Computed values

## SrCaS2O8 (R-3, #148)
HSE06 results
calculated VBM–CBM gap: 8.1 eV

## C7H9NO2S (P1, #1)
HSE06+D3(BJ) results
calculated smallest direct gap: 5.139 eV

## Ru2CoAl4 (P4/mmm, #123)
MACE-MPA-0 (machine-learned potential) results
bulk elastic modulus: 167 GPa

## SrPtO3 (P6322)
r²SCAN+D3(BJ) results
mh* (harmonic average over directions): 2.187 m₀

## AuCu3-type ScGa3
r2SCAN results
cell volume per atom: 17 Å3/atom
expt.: volume 17.17 Å³/atom (diffraction)

## Ta4RuCo7 (P2/m)
PBEsol+DMFT results
long-time d-shell moment in the paramagnet (maximum over sites): 0.270 Bohr magnetons
largest unscreened (instantaneous) d-shell local moment: 1.512 Bohr magnetons
m*/m_band: 1.352

## MnFe2Ni (P4/mmm, #123), -0.8% biaxial strain in the (001) plane
vdW-DF-cx results
remark: doubtful
net spin moment: 0.7 Bohr magnetons per atom

## Rb2Ag6SnGe (R3m, #160)
PBEsol results
E_form: 0.0 eV atom⁻¹